DFT results

Crystal; Symmetry; System; Theory; Remark; Result; expt.
trigonal Sc3InN2As2; No. 156; -; r²SCAN-L; -; average volume per atom 20.6 Å³/atom; -
orthorhombic magnesium metastannate; No. 63; -; TASK; -; calculated band gap 3.85 eV; MgSnO3 (phase not stated): optical gap 3.38 eV (film, direct allowed, spray-deposited from 1:1 Mg:Sn solution, annealed at 500 C, Tauc plot)
CuC4N2H4Cl2; C2/m; at 6 GPa; vdW-DF; -; calculated band gap 0.26 eV; -
D019 Fe3Ga; P63/mmc; -; PBEsol; -; average volume per atom 11.5 Å³/atom; Fe3Ga (Pm-3m): volume 12.67 Å³/atom (diffraction)
orthorhombic lanthanum yttrium oxide; -; at 9 gigapascals; PBEsol; -; calculated band gap 4.40 eV; -
wurtzite GaN; P63mc; -; HSE06+BSE; -; BSE refractive index at 589 nm 2.505; refractive index 2.4 (wurtzite, at 555 nm, 300 K)
tetragonal TlKH2Cl4; No. 97; -; r²SCAN+SOC; -; electron effective mass m* 0.89 mₑ; -
vanadium aluminum carbide MAX phase; No. 194; ε_biax = -1.5% in the (11-20) plane; MACE-MPA-0 (machine-learned potential); -; "elastic strain energy 5.854 meV/atom; direction-averaged in-plane stress σ_ip (positive for tension) -5.245 GPa"; -
Ti3W2Al; P4/mmm; -; PET-OMat-S (machine-learned potential); -; bulk elastic modulus 149 GPa; -
tetragonal VNbF6; No. 139; uniaxial [110] strain of +0.5%; HSE06; doubtful; calculated band gap 2.21 eV; -
C2Br4S2; P21/c; -; rVV10; -; calculated minimum direct band gap 2.136 eV; -
Fe2Co3Ni; C2/m; -; PBEsol; -; average volume per atom 10.7 Å³/atom; -